DFT results

DFT-r2SCAN run on La2Pt2SiAs (space group Imm2), neutral La vacancy finished: change of the net moment by a vacancy = 0.00 μB
DFT-r2SCAN run on PbLaBiO6 (space group P312) finished: volume = 15.6 Å³/atom
DFT-r2SCAN run on CaSc7In8Te16 (space group C2/m) finished: shear modulus = 23 GPa, Young's modulus = 57 GPa
DFT-r2SCAN run on NiCrO4 (space group Cmcm) finished: magnetic moment = 0.00 μB/atom
DFT-HSE06 run on MgTiO3 (space group Ibca) finished: calculated least direct gap = 4.29 eV [lab value: MgTiO3 (R-3): band gap 3.7 eV (298 K)]
an optimally tuned hybrid with spin-orbit coupling run on TlSbO4 (space group P2/c) finished: calculated band gap = 1.91 eV
HSE06+D3 run on GeSi3C4 (space group Pmn2_1) finished: volume = 10.4 Å³/atom
G₀W₀@r2SCAN (with r2SCAN's spin-orbit coupling added) run on ZrNb2Cl6 (space group P-1) finished: calculated least direct gap by G0W0 with spin-orbit coupling = 1.96 eV, calculated excess of the least direct gap over the band gap by G0W0 with spin-orbit coupling = 0.07 eV
DFT-r2SCAN run on Al2O3 (space group P-31m) finished: shear modulus = 54 GPa, Young's modulus = 134 GPa [lab value: Al2O3 (R-3c): shear modulus 162 GPa (isotropic average); Al2O3 (corundum, R-3c): Young's modulus 400 GPa]
r2SCAN+rVV10 run on AcScS3 (space group Pnma), (100) surface finished: ionization potential = 6.26 eV
DFT-HSE06 run on CaMg3O4 (space group P6_3/mmc) finished: calculated least direct gap = 5.84 eV
DFT-HSE06 run on GaSiS (space group R-3m) finished: calculated band gap = 1.76 eV
r2SCAN+rVV10 run on Hf7O11N2 (space group P1) finished: density = 10.64 g/cm³, energy above competing phases = 45 meV/atom, cohesive energy = 7.87 eV/atom
DFT-r2SCAN run on Mn3SnN antiperovskite (remark: the magnetic order is undecided) finished: largest atomic moment = 3.19 μB, magnetisation = 0.00 T, size of the spin polarisation at Fermi level = 0.00 %, lead of parallel spins over the best other order = -195 meV per magnetic atom [lab value: ordered moment 2.5 μB (powder, for Mn, 250 K, neutron diffraction), saturation moment per atom 0.396 μB (perovskite, ferromagnetic, per Mn atom)]
DFT-r2SCAN run on α-quartz GeO2 (space group P3_121), (0001) surface finished: surface energy = 0.84 J/m2
DFT-PBEsol run on Sr7Ru2O12 (space group Pbam) finished: density = 5.45 g/cm³, energy above competing phases = 34 meV/atom